First-principles data

Ru₂Si₂Y in I4/mmm by PET-OMAD-S (machine-learned potential) -> volume per atom 16 Å3/atom
perovskite F₃KZn in Pm-3m, at p = 6 GPa by r2SCAN -> volume per atom 13 Å3/atom [experiment: F3KZn (Pm-3m) at ambient pressure: volume = 13.29 Å³/atom (diffraction)]
Ti2CS in P63/mmc, +2% biaxial strain in the (0001) plane by PBEsol -> a 3.228 angstrom, unit-cell edge length c 11.02 angstrom, ρ 4.669 g/cm^3, mean nearest-neighbor separation 2.245 angstrom, shortest bond length from S to its first coordination sphere 2.495 angstrom, longest S bond length in the first coordination shell 2.495 angstrom [experiment: unstrained Ti2CS (211 MAX phase, P63/mmc): density = 4.62 g/cm³; unstrained Ti2CS (MAX phase, P63/mmc): a = 3.21, c = 11.22 Å]
tetragonal BCr by PBE -> N(E) within ~0.2 eV of EF 0.547 states/eV per atom
CVW in I-4m2 by PBEsol -> volume per atom 12 Å3/atom
AgRh₂Ru in P3m1 by r2SCAN -> directionally averaged resistivity–mean free path product 6.527 10⁻¹⁶ Ω m², product of resistivity and electron mean free path in the ab plane 5.483 10⁻¹⁶ Ω m², c-axis resistivity–mean free path product 10.53 10⁻¹⁶ Ω m², Hill-averaged Poisson ratio 0.343, polycrystalline longitudinal elastic wave velocity vl 5.198 km/s, vt (polycrystal) 2.542 km/s
Al in Fm-3m, at 6 GPa by PBEsol -> electrical resistivity at 300 K 2 μΩ·cm [experiment: Al (Fm-3m) at ambient pressure: resistivity = 2.8 μΩ cm (bulk value)]
ordered Zn₀.₅Hg₀.₅Se₀.₅Te₀.₅ in R3m by r2SCAN (remark: doubtful: it includes the strain energy of another functional's geometry) -> ΔEf -0.4 eV atom⁻¹
B1 BaSe, -3% strain applied along the [111] axis by PET-OMat-S (machine-learned potential) -> average κL at 300 K 6.825 W/m-K, lattice thermal conductivity perpendicular to the c axis at 300 K 6.750 W/m-K, c-axis lattice thermal conductivity at 300 K 6.974 W/m-K, lattice thermal conductivity (κxx + κyy + κzz)/3 at 300 K with one isotope per element 6.968 W/m-K
CHfOZr in P3m1 by SevenNet-l3i5 (machine-learned potential) -> elastic tensor component C44 41.34 GPa, Hill-averaged Poisson ratio 0.362, polycrystalline longitudinal elastic wave velocity vl 5.491 km/s, vt (polycrystal) 2.555 km/s, Debye temperature (elastic) 366.7 K
AuGeSc in P6₃mc, biaxially strained by +1% in the (0001) plane by PBEsol (remark: doubtful) -> phonon contribution to the basal-plane electrical resistivity at 300 K 47.98 μΩ·cm, phonon-limited resistivity along the c axis at 300 K 123.8 μΩ·cm, electron-phonon mass enhancement parameter λ 0.187, conduction-electron mean free path at 300 K 34.18 nm [experiment: unstrained AuGeSc (P63mc): resistivity = 60 μΩ cm (polycrystal, 300 K)]
perovskite CMgNi₃, biaxially strained by -2% in the (001) plane by PBEsol -> c-axis resistivity–mean free path product 10.38 10⁻¹⁶ Ω m², strain energy per atom 10.99 meV/atom, avg. in-plane stress (+ = tension) -8.661 GPa